Sr5CaO6 (C2/m) was studied in HSE06, where its formation energy from the elements equals -2.82 eV atom⁻¹.
Fe3Pt2Pd3 (No. 166) was studied in PBEsol (remark: not the ground state), where its formation energy from the elements equals -0.02 eV atom⁻¹.
Ag2ScAlS2Te2 (C2) was studied in PBEsol, where its formation energy from the elements equals -0.66 eV atom⁻¹.
Cu2SrO3 (No. 59) was studied in r²SCAN, where its formation energy from the elements equals -1.54 eV atom⁻¹.
SnY2Te4 (No. 2) (P-1 order) was studied in PET-OMAD-S (machine-learned potential), where its formation energy from the elements equals -1.06 eV atom⁻¹.
KLaSn2O6 (P4/mmm) was studied in vdW-DF-cx, where its formation energy from the elements equals -2.36 eV atom⁻¹.
Co2AgCu (P4mm) was studied in PBEsol, where its formation energy from the elements equals 0.20 eV atom⁻¹.
BaMgAg2Au3 (C2) was studied in r²SCAN, where its formation energy from the elements equals -0.45 eV atom⁻¹.
Within r2SCAN+SOC, ordered Hf0.5Ti1.5P (No. 107) is found to have a formation energy from the elements of -1.17 eV atom⁻¹.
When Pd2In3 (P-3m1) is measured, the formation enthalpy is -285 kJ/mol (300 K, high-temperature direct drop calorimetry). Pd2In3 (P63/mmc) was studied in HSE06, where its formation energy from the elements equals -0.50 eV atom⁻¹.
TiRu4Mo3 (No. 139) was studied in PET-OMat-S (machine-learned potential), where its formation energy from the elements equals -0.02 eV atom⁻¹.
Within r2SCAN+rVV10, Hf3SSe3Te2 (No. 8) (remark: doubtful: it includes the strain energy of another functional's geometry) is found to have a formation energy from the elements of -1.41 eV atom⁻¹.
Within r2SCAN+rVV10, HfW2Se4Te2 (P3m1) is found to have a formation energy from the elements of -0.54 eV atom⁻¹.
HfSn2Se5S (No. 8) was studied in MS-PBEl (remark: doubtful: it includes the strain energy of another functional's geometry), where its formation energy from the elements equals -0.64 eV atom⁻¹.
PtTi2SiGe (No. 87) was studied in optB88-vdW (remark: doubtful: it includes the strain energy of another functional's geometry), where its formation energy from the elements equals -0.72 eV atom⁻¹.
Ti3Al4O12 (No. 148) was studied in PBEsol, where its formation energy from the elements equals -3.06 eV atom⁻¹.
CdTi4Sb (No. 187) was studied in mBEEF, where its formation energy from the elements equals -0.26 eV atom⁻¹.
Within MACE-MPA-0 (machine-learned potential), AgMnTe2 (Cm) (remark: doubtful) is found to have a formation energy from the elements of -0.16 eV atom⁻¹.
Within vdW-DF-C09, PdIrCo2 (No. 11) (remark: doubtful: it includes the strain energy of another functional's geometry) is found to have a formation energy from the elements of 0.11 eV atom⁻¹.
Al8NiTa2Ti (No. 69) (Fmmm order with 100% unlike pairs) was studied in PET-OMat-S (machine-learned potential), where its formation energy from the elements equals -0.27 eV atom⁻¹.
TaAsS (No. 71) was studied in r²SCAN, where its formation energy from the elements equals -0.73 eV atom⁻¹.
When KNbO3 (orthorhombic perovskite, Amm2) is measured, the formation enthalpy is -1336 kJ/mol (powder, 298 K, oxide melt solution calorimetry with thermochemical cycle). rhombohedral KNbO3 (R3m) was studied in r²SCAN, where its formation energy from the elements equals -2.78 eV atom⁻¹.
Within SevenNet-l3i5 (machine-learned potential), Mn4WTa5 (No. 123) is found to have a formation energy from the elements of -0.18 eV atom⁻¹.
K2Li2HfTe4 (C2/m) was studied in HSE06, where its formation energy from the elements equals -1.15 eV atom⁻¹.
Within r²SCAN, Ti4Fe (I4/m) is found to have a formation energy from the elements of -0.06 eV atom⁻¹.
Within PBEsol, ordered W0.5Mo0.5O3 (No. 156) is found to have a formation energy from the elements of -2.07 eV atom⁻¹.
Within PBEsol, C14H18Br2I2N2 (No. 2) is found to have a formation energy from the elements of -0.15 eV atom⁻¹.
Within PBEsol, LaK2SbTe3S (No. 6) is found to have a formation energy from the elements of -1.05 eV atom⁻¹.
Pb2AlLiO6 (No. 162) was studied in MACE-MPA-0 (machine-learned potential), where its formation energy from the elements equals -1.50 eV atom⁻¹.
Within PBEsol, Zn2CuBa (No. 160) is found to have a formation energy from the elements of -0.14 eV atom⁻¹.
FeNi (No. 221) was studied in PET-OMat-S (machine-learned potential), where its formation energy from the elements equals 0.08 eV atom⁻¹.
Pd2AuTe6 (P-31m) was studied in LDA, where its formation energy from the elements equals -0.30 eV atom⁻¹.